Simulation summary

[PBEsol] Sr₂FeO₃Cl (space group P4/nmm), -3% uniaxial deformation along [110]: V/N = 15.2 Å³/atom [measured: unstrained Sr2FeO3Cl (P4/nmm): volume = 15.72 Å³/atom (diffraction)]
[PBEsol] SrHfO3 (space group P4/mbm), -1.5% biaxial strain in the (110) plane: V/N = 13.2 Å³/atom
[PBE+D3(BJ)] Nb2SSe3 (space group P-6m2), +1.5% biaxial strain in the (0001) plane: V/N = 21.1 Å³/atom
[PBEsol] TiSiO₄ (space group C2), +0.5% (001) biaxial strain: V/N = 20.7 Å³/atom
[PBEsol] GaAl₄P₄As (space group R3m), at 2 GPa: V/N = 20.4 Å³/atom
[PBEsol] MgHg₂ZnS₄ (space group Pmm2): V/N = 23.1 Å³/atom
[r2SCAN] calcite-type InBO₃: V/N = 10.5 Å³/atom [measured: volume = 10.36 Å³/atom (296 K, diffraction)]
[PBE] ordered InP₀.₂₅Sb₀.₇₅ (space group Amm2): V/N = 33.8 Å³/atom
[LDA] L12 FeNi₃, +2% (001) biaxial strain: V/N = 10.4 Å³/atom [measured: unstrained FeNi3 (Pm-3m): volume = 11.14 Å³/atom (diffraction)]
[PBEsol] ordered In₀.₁₂₅Al₀.₈₇₅N (space group P4/mmm), +2% (001) biaxial strain: V/N = 9.2 Å³/atom
[PET-OMat-S (machine-learned potential)] Ca₃PCl₃ (space group Pm3̄m): V/N = 26.6 Å³/atom [measured: volume = 26.22 Å³/atom (diffraction)]
[MACE-MPA-0+D3(BJ) (machine-learned potential)] alpha-Li₂O, +0.8% (111) biaxial strain: V/N = 8.0 Å³/atom [measured: unstrained Li2O (Fm-3m): volume = 8.22 Å³/atom (diffraction)]